Calculated properties

Task: estimate the HSE result for Ru$_2$VTiSi$_4$ in P4/mmm (remark: doubtful: the cells may be in different spin or electronic states, so their differences needn't come from the stated change).
Answer: average DOS within approximately ±0.2 eV of the Fermi level 0.380 states/eV per atom

Task: estimate the GGA-PBEsol result for Hf2TaMo3 in Cmm2.
Answer: average DOS within approximately ±0.2 eV of the Fermi level 1.060 states/eV per atom, VRH shear modulus G 62.50 GPa, Hill Young's modulus E$_H$ 168.2 GPa, directionally averaged bare plasma frequency 6.186 eV, directionally averaged resistivity–mean free path product 6.838 10⁻¹⁶ Ω m² and polycrystalline Poisson's ratio ν (Hill average) 0.346

Q: What does r²SCAN give for SnTi$_4$C$_2$Se in P$\bar{6}$m2 (cell parameters taken from Zr$_4$SnC$_2$Se)?
A: The average DOS within approximately ±0.2 eV of the Fermi level is 0.545 states/eV per atom.

Q: What does r²SCAN give for Mo$_3$S$_4$Se$_2$ in P3m1 (cell parameters taken from Zr$_3$S$_4$Se$_2$)?
A: The average DOS within approximately ±0.2 eV of the Fermi level is 0.623 states/eV per atom, the DOS spin polarization near E$_F$ is 99.99 % and the highest spin magnetic moment among all atomic sites is 1.894 Bohr magnetons.

Task: estimate the r²SCAN result for WMo2Cr in P4/mmm.
Answer: average DOS within approximately ±0.2 eV of the Fermi level 0.526 states/eV per atom, ⟨v$_F$⟩ 4.672 10⁵ m/s, VRH shear modulus G 124.2 GPa, Hill Young's modulus E$_H$ 324.9 GPa, C$_{11}$ 497.7 GPa and C$_{12}$ 165.2 GPa

Task: estimate the r²SCAN+rVV10 result for Cd$_2$LaCa in Fm$\bar{3}$m (cell parameters taken from CaLaRh$_2$).
Answer: average DOS within approximately ±0.2 eV of the Fermi level 0.519 states/eV per atom and ⟨v$_F$⟩ 5.919 10⁵ m/s

Task: estimate the LDA result for HfTi2N2 in Immm.
Answer: average DOS within approximately ±0.2 eV of the Fermi level 0.377 states/eV per atom

Q: What does OFR2 give for cubic Laves phase Cr$_2$Ti (+3% biaxial strain parallel to (001))?
A: The average DOS within approximately ±0.2 eV of the Fermi level is 0.561 states/eV per atom, the strain energy per atom is 18.78 meV atom⁻¹ and the average in-plane normal stress (+ tensile, − compressive) is 7.497 GPa.

Q: What does WC give for RuV$_7$ in Im$\bar{3}$m?
A: The average DOS within approximately ±0.2 eV of the Fermi level is 1.405 states/eV per atom.

Task: estimate the SCAN+rVV10 result for AuNbTi in P4/nmm (4 GPa).
Answer: average DOS within approximately ±0.2 eV of the Fermi level 0.819 states/eV per atom

Q: What does HSE give for MoP$_2$ in Cmc2$_1$ (+6.75% [001]/[010] shear strain)?
A: The average DOS within approximately ±0.2 eV of the Fermi level is 0.118 states/eV per atom, the strain energy per atom is 35.58 meV atom⁻¹ and the shearing stress is 11.63 GPa.

Task: estimate the GGA-PBEsol result for SnCoMg$_2$ in P6$_3$/mmc (+1% [11$\bar{2}$0] uniaxial strain).
Answer: average DOS within approximately ±0.2 eV of the Fermi level 0.582 states/eV per atom, strain energy per atom 0.777 meV atom⁻¹ and σ$_{uniaxial}$ (tensile > 0) 1.198 GPa

Task: estimate the optB86b-vdW result for Sc4As3Se in Cmmm (on the lattice of Sc4As3S).
Answer: average DOS within approximately ±0.2 eV of the Fermi level 0.245 states/eV per atom

Task: estimate the r²SCAN-L result for rock-salt InP.
Answer: average DOS within approximately ±0.2 eV of the Fermi level 0.540 states/eV per atom and ⟨v$_F$⟩ 6.599 10⁵ m/s

Task: estimate the LDA (VWN) result for Sc4S in R-3m (at 2 GPa).
Answer: average DOS within approximately ±0.2 eV of the Fermi level 1.377 states/eV per atom

Q: What does mBEEF give for SrMgAg5 in I-4m2?
A: The average DOS within approximately ±0.2 eV of the Fermi level is 0.365 states/eV per atom.

Task: estimate the HSE result for VRu2 in Immm (+1.6% biaxial strain in the (100) plane).
Answer: average DOS within approximately ±0.2 eV of the Fermi level 0.876 states/eV per atom and ⟨v$_F$⟩ 4.553 10⁵ m/s

Q: What does vdW-DF give for CoCu$_2$Sr$_2$O$_2$S$_2$ in I4/mmm?
A: The average DOS within approximately ±0.2 eV of the Fermi level is 0.432 states/eV per atom, the DOS spin polarization near E$_F$ is -82.81 % and the highest spin magnetic moment among all atomic sites is 1.930 Bohr magnetons.
In experiments on it, the ordered moment is 3.81 μB (for Co, powder neutron diffraction).

Q: What does HSE12 give for Pt$_2$MgSi$_2$ in C2/m?
A: The average DOS within approximately ±0.2 eV of the Fermi level is 0.213 states/eV per atom.

Q: What does optPBE-vdW give for Sn$_8$AuCu in C222?
A: The average DOS within approximately ±0.2 eV of the Fermi level is 0.505 states/eV per atom.

Q: What does rVV10 give for ZnAgSr$_2$ in Amm2?
A: The average DOS within approximately ±0.2 eV of the Fermi level is 0.644 states/eV per atom and the ⟨v$_F$⟩ is 4.388 10⁵ m/s.

Task: estimate the r²SCAN result for orthorhombic CrB (+1.2% [100]/[010] shear strain).
Answer: average DOS within approximately ±0.2 eV of the Fermi level 0.605 states/eV per atom, ⟨v$_F$⟩ 3.620 10⁵ m/s, strain energy per atom 0.889 meV atom⁻¹ and shearing stress 2.876 GPa

Task: estimate the HSE result for W$_5$Ti in P$\bar{3}$m1.
Answer: average DOS within approximately ±0.2 eV of the Fermi level 0.459 states/eV per atom

Q: What does LDA give for BaLaNi2P2 in P-3m1?
A: The average DOS within approximately ±0.2 eV of the Fermi level is 0.416 states/eV per atom.

Task: estimate the r²SCAN result for AgLaSi$_2$ in Cmcm.
Answer: average DOS within approximately ±0.2 eV of the Fermi level 0.271 states/eV per atom

Task: estimate the r²SCAN+rVV10 result for Zr3S4Te2 in P-3m1 (at 3 GPa).
Answer: average DOS within approximately ±0.2 eV of the Fermi level 0.221 states/eV per atom

Q: What does GGA-PBEsol give for InMnVBr6 in P312?
A: The average DOS within approximately ±0.2 eV of the Fermi level is 0.631 states/eV per atom, the DOS spin polarization near E$_F$ is 99.97 %, the VRH shear modulus G is 8.94 GPa, the Hill Young's modulus E$_H$ is 22.93 GPa, the C$_{11}$ is 42.78 GPa and the C$_{12}$ is 18.11 GPa.

Task: estimate the TM result for Zr2NbC2 in C2/c (on the lattice of Ta2NbC2).
Answer: average DOS within approximately ±0.2 eV of the Fermi level 0.481 states/eV per atom

Task: estimate the GGA-PBEsol result for Pd2GeSb in Pmc21.
Answer: average DOS within approximately ±0.2 eV of the Fermi level 0.454 states/eV per atom, VRH shear modulus G 31.41 GPa, Hill Young's modulus E$_H$ 86.39 GPa, polycrystalline Poisson's ratio ν (Hill average) 0.375, polycrystalline longitudinal sound velocity 4.092 km s⁻¹ and polycrystalline shear wave velocity 1.828 km s⁻¹

Q: What does r²SCAN give for Al$_4$Ga$_2$ZnLa in P4/mmm?
A: The average DOS within approximately ±0.2 eV of the Fermi level is 0.322 states/eV per atom.

Q: What does PBEsol+D3 give for Al$_2$GaZnCd in I4mm?
A: The average DOS within approximately ±0.2 eV of the Fermi level is 0.235 states/eV per atom.

Task: estimate the HSE12 result for Bi$_2$HgInSb$_2$ in Pm.
Answer: average DOS within approximately ±0.2 eV of the Fermi level 0.389 states/eV per atom